Computed values

- gamma-copper(I) iodide(110), t<sub>film</sub> = 6.3 Å: GGA-PBEsol E<sub>surf</sub> 0.1 J m-2
- Al<sub>3</sub>In<sub>2</sub>As<sub>2</sub>P<sub>3</sub> (Cm, #8): MACE-MPA-0 (machine-learned potential) formation enthalpy -0.4 eV/atom
- Ti2NbN3 (Immm), (010) surface, 6.5 Å film: DFT-LDA DOS near E<sub>F</sub> (about ±0.2 eV) 0.436 states/eV per atom
- lithium aluminide (R-3m, #166), neutral Li<sub>Al</sub> defect, +2% biaxial strain in the (111) plane, 32-atom supercell: r2SCAN meta-GGA DOS near E<sub>F</sub> (about ±0.4 eV) 0.140 states/eV per atom
- TiGeSi(110) (F222, #22), t<sub>film</sub> = 6.4 Å: GGA-PBE E<sub>surf</sub> 1.5 J m-2
- CuCoFe<sub>2</sub>(110) (Pmmm, #47), t<sub>film</sub> = 4.2 Å: GGA-PBE mean nearest-neighbour distance 2.392 Å, height difference between the highest and lowest nuclei in the film 2.651 Å, closest atom–atom distance 2.345 Å
- sodium zinc antimonide, (100) slab, thickness ≈ 11 Å, Li substituted for the outermost Na: WC electron affinity (EA) 4.1 eV
- rock-salt barium selenide(001), t<sub>film</sub> = 6.6 Å: GGA-PBEsol E<sub>vac</sub> − E<sub>VBM</sub> 4.2 eV; vs observed: BaSe (cubic, Fm-3m): ionisation energy = 4.7 eV (298 K, photoelectric threshold)
- ordered Ta<sub>0.5</sub>Nb<sub>0.5</sub>C (C2/m, #12): r2SCAN meta-GGA formation enthalpy -0.7 eV/atom
- ordered AlP<sub>0.6</sub>As<sub>0.4</sub> (R3m, #160): rSCAN (remark: doubtful: it includes the strain energy of another functional's geometry) formation enthalpy -0.7 eV/atom
- dinickel boride(101) (I4/mcm, #140), t<sub>film</sub> = 8.1 Å: GGA-PBE DOS near E<sub>F</sub> (about ±0.2 eV) 0.639 states/eV per atom
- AlCu (P4/mmm), (110) surface, 5.9 Å film: GGA-PBE DOS near E<sub>F</sub> (about ±0.2 eV) 0.352 states/eV per atom
- NiCoGeSi(010) (Pmn2<sub>1</sub>, #31), t<sub>film</sub> = 16.0 Å: PW91 DOS near E<sub>F</sub> (about ±0.2 eV) 0.637 states/eV per atom
- ordered Sn<sub>0.25</sub>Si<sub>0.25</sub>Ge<sub>0.5</sub> (I-42d, #122), neutral Ge<sub>Sn</sub> defect, biaxially strained by -3% in the (001) plane, supercell of 32 atoms, pure-element chemical potentials: revPBE+D3(BJ) (remark: doubtful: it includes the strain energy of another functional's geometry) defect formation energy -0.1 eV
- ordered Mg<sub>0.75</sub>Zn<sub>0.25</sub>O (Pm-3m, #221), neutral V<sub>Mg</sub> defect, calculated in a cell of 32 atoms: GGA-PBE (remark: doubtful: the moment doesn't fit the electron count, so bands are partly filled on this k-mesh) net magnetic moment of the simulation cell (spin only) 1.331 μ_B, largest local spin magnetic moment μ<sub>spin</sub> 0.090 μ_B
- Sc3In2N5 (C2/m): PET-MAD-S 1.6 (machine-learned potential) V/N 12 A^3/atom
- lanthanum yttrium oxide, (010) slab, around 8 Å in thickness, indices relative to the ordered structure's axes, outermost La exchanged for Sc: r2SCAN meta-GGA electron affinity (EA) 1.8 eV
- ordered Mg<sub>0.5</sub>Hg<sub>0.5</sub>Se (Cm, #8), neutral V<sub>Mg</sub> defect, biaxially strained by +2% in the (10-10) plane ({211} in cubic notation), cell of 36 atoms, elemental reference states: GGA-PBEsol defect formation energy 4.5 eV
- WC-type niobium nitride(11-20), t<sub>film</sub> = 4.4 Å: PW91 DOS near E<sub>F</sub> (about ±0.2 eV) 0.906 states/eV per atom
- KCdSb (P4/nmm): GGA-PBEsol cell parameter a 4.776 Å, cell length c 8.193 Å, density 4.856 g/cm3, mean nearest-neighbour distance 3.146 Å, closest atom–atom distance 2.949 Å; vs observed: a = 4.778, c = 8.277 Å (tetragonal, powder XRD)
- CoRu(001) (P2/m, #10), t<sub>film</sub> = 19.1 Å: GGA-PBE DOS near E<sub>F</sub> (about ±0.2 eV) 1.455 states/eV per atom, spin polarization around the Fermi energy -7.95 %, largest local spin magnetic moment μ<sub>spin</sub> 1.488 μ_B
- HfZr3 (P63/mmc), (0001) surface, 10.2 Å film: GGA-PBEsol DOS near E<sub>F</sub> (about ±0.2 eV) 1.453 states/eV per atom
- germanium selenide, two-dimensional crystal: GGA-PBEsol E<sub>vac</sub> − E<sub>VBM</sub> 4.3 eV
- nickel: PET-OMat-S (machine-learned potential) B<sub>0</sub> 207 GPa; vs observed: bulk modulus = 186 GPa (fcc)